Calculated properties

* cubic LaFeO₃: CHGNet 0.3.0 (machine-learned potential) atomic volume 12 Å³ per atom [experiment: LaFeO3 (Pnma): volume 12.11 Å³/atom (diffraction)]